## TiPd2 (I4/mmm)
PBEsol results
mean atomic volume: 15 Å³ per atom

## Cu2HgSiSe2Te2 (C2)
r2SCAN results
mean atomic volume: 25 Å³ per atom

## Hg4SSe2Te (R3m)
PBEsol results
mean atomic volume: 29 Å³ per atom

## tetragonal perovskite potassium niobate, +2% biaxial strain in the (110) plane
HSE06 results
mean atomic volume: 13 Å³ per atom
experimental value: unstrained KNbO3 (P4mm): volume 12.98 Å³/atom (diffraction)

## Hf2NbS5Te (P3m1)
r2SCAN+rVV10 results
mean atomic volume: 23 Å³ per atom

## TaMoN (P4/nmm), +1% uniaxial strain along [001]
PBEsol results
mean atomic volume: 12 Å³ per atom
experimental value: unstrained TaMoN (P4/nmm): volume 12.34 Å³/atom (diffraction)

## SmAgPb (P63mc)
PBEsol results
mean atomic volume: 25 Å³ per atom

## H3Se2 (P1)
HSE06+D3 results
remark: doubtful: two programs disagree under rev-vdW-DF2
mean atomic volume: 19 Å³ per atom